Calculated properties

We ran PET-OMat-S+D3(BJ) (machine-learned potential) on ZnCdCaTe$_2$Se (space group C2) and found that its ΔE$_f$ is -0.73 eV atom⁻¹.
When Ra4AsP3H4 (space group R3m) is calculated with HSE, the calculated band gap is 1.66 eV.
When VSnTa$_2$S$_8$ (space group Pmm2) is calculated with HISS, the calculated band gap is 0.00 eV.
When V$_2$CSn MAX phase (space group P6$_3$/mmc) is calculated with HSE, the DOS within ~0.2 eV of E$_F$ is 0.382 states/eV per atom, the Voigt–Reuss–Hill shear modulus is 81.14 GPa, the VRH Young's modulus is 206.5 GPa, the elastic stiffness c11 is 252.3 GPa, the elastic stiffness c12 is 121.4 GPa and the elastic stiffness c13 is 84.33 GPa.
We ran HSE on ZnPd$_3$CuHf (space group R3m) and found that its DOS within ~0.2 eV of E$_F$ is 0.381 states/eV per atom.
When Mg$_2$BaS$_3$ (space group Immm) is calculated with HSE, the volume per atom is 23.0 Å³ per atom.
We ran SevenNet-l3i5+D3(BJ) (machine-learned potential) on Ge4SF6 (space group R3) (at 3 GPa) (remark: doubtful: it relaxed to a cell whose proportions differ from the given one's by over 8%; without LO-TO splitting) and found that its highest-frequency Γ mode without LO–TO splitting is 410 1/cm.
When ZnAlPSe (space group R3m) (+2.4% biaxial strain in the (0001) plane) is calculated with PET-OMAD-S (machine-learned potential), the volume per atom is 22.0 Å³ per atom.
We ran SOGGA11 on BaRhCu2 (space group R3m) and found that its DOS within ~0.2 eV of E$_F$ is 0.469 states/eV per atom and its average v$_F$ is 5.570 10⁵ m/s.
When zinc-blende ZnSe (space group F-43m) (+1.5% uniaxial strain along [110]) is calculated with r²SCAN, the volume per atom is 22.9 Å³ per atom. In the lab, unstrained ZnSe (F-43m) shows a volume of 22.76 Å³/atom (diffraction).
When V$_2$TiC$_2$ (space group Immm) is calculated with GGA-PBEsol, the min. optical phonon freq. at Γ (imag. as negative) is 223.5 1/cm.
When D019 Ir$_3$Mo (+1.5% biaxial strain in the (0001) plane, other dimensions held) is calculated with LDA, the DOS within ~0.2 eV of E$_F$ is 0.584 states/eV per atom.
We ran SevenNet-l3i5 (machine-learned potential) on K$_3$H$_2$F (space group Immm) (at 4.5 GPa) and found that its volume per atom is 18.6 Å³ per atom.
When PdCu$_4$La (space group F$\bar{4}$3m) is calculated with LDA, the DOS within ~0.2 eV of E$_F$ is 0.523 states/eV per atom.
When HfZrTiSe6 (space group P312) (at 1.5 GPa) is calculated with HSE06+D3(BJ), the calculated smallest direct gap is 1.073 eV.
We ran r²SCAN on half-Heusler PtMgSb and found that its volume per atom is 20.7 Å³ per atom.
We ran GGA-PBEsol on stannite Cu2ZnSiTe4 (space group I-42m) (+2.4% biaxial strain in the (100) plane, other dimensions held) (remark: doubtful: the gap is so narrow that the bands may be crossed or inverted) and found that its calculated band gap is 0.08 eV. In experiments on unstrained Cu2ZnSiTe4 (stannite, I-42m), the band gap is 1.47 eV (300 K, direct).
When NiO$_2$F$_2$ (space group P$\bar{1}$) (+1.2% uniaxial strain along [010]) is calculated with HSE, the calculated smallest direct gap is 2.186 eV.
We ran OFR2 on PtSiGe (space group Pmn2$_1$) and found that its volume per atom is 16.7 Å³ per atom.
We ran r²SCAN on SnBiTlHgBr$_4$ (space group Cm) and found that its average Bi-site bond length (5 nearest neighbors) is 3.119 Å.
We ran GGA-PBEsol on InCuGe$_2$O$_6$ (space group R3) and found that its min. optical phonon freq. at Γ (imag. as negative) is 94.05 1/cm.
When SnHf$_2$S$_4$Se$_2$ (space group Cm) is calculated with r2SCAN+D3(BJ) (remark: doubtful), the CBM effective mass is 0.67 m_0.
We ran GGA-PBEsol on SrRbCO$_3$F (space group P$\bar{6}$m2) and found that its elastic stiffness c33 is 100.0 GPa, its elastic stiffness c44 is 16.78 GPa, its Poisson's ratio from the Hill-averaged bulk and shear moduli is 0.287, its longitudinal sound velocity v$_l$ (polycrystalline) is 4.710 km/s, its speed of sound (shear waves, polycrystal) is 2.575 km/s and its Debye temperature (elastic) is 336.2 K.
We ran HSE on ZrHf$_2$S$_3$Te$_3$ (space group P3m1) and found that its calculated band gap is 0.00 eV.
We ran AM05 on CoMoSi (space group P$\bar{6}$2m) (on the lattice of TiCoSi) (remark: doubtful: the average over energy may be far from the value at the Fermi level itself, and can even change the other way) and found that its DOS within ~0.2 eV of E$_F$ is 1.221 states/eV per atom.
We ran AFQMC on ordered Si$_{0.5}$Ge$_{0.5}$O$_2$ (space group I$\bar{4}$) and found that its crystal binding energy relative to isolated atoms is 5.732 eV atom⁻¹.
We ran r²SCAN on Ti8CuRuRh2 (space group I4/mmm) and found that its ρ$_{calc}$ is 6.873 g/cm³, its average nearest-neighbor distance is 2.665 Å, its a is 4.297 Å, its lattice parameter c is 19.71 Å and its average Ti-site bond length (14 nearest neighbors) is 2.890 Å.
We ran rev-vdW-DF2 on ordered AuPSe$_{0.5}$S$_{1.5}$ (space group P1) (remark: doubtful: the gap is so narrow that the bands may be crossed or inverted) and found that its calculated band gap is 0.13 eV.
When HfZnO$_3$ (space group R3c) is calculated with GGA-PBEsol, the ρ$_{calc}$ is 8.451 g/cm³, the average nearest-neighbor distance is 1.999 Å, the a is 5.271 Å and the average Zn-site bond length (6 nearest neighbors) is 2.181 Å.
When barium monoxide (space group P6$_3$/mmc) is calculated with HSE, the calculated band gap is 3.46 eV. In experiments on BaO (cubic, Fm-3m), the band gap is 3.8 eV (300 K).
We ran vdW-DF-cx on MoNbSe$_3$Te (space group P3m1) and found that its DOS within ~0.2 eV of E$_F$ is 0.654 states/eV per atom and its maximum spin magnetic moment on a single atom is 0.005 μB.
We ran LDA on ordered W$_{0.5}$Mo$_{0.5}$GeSi (space group Amm2) and found that its volume per atom is 13.8 Å³ per atom.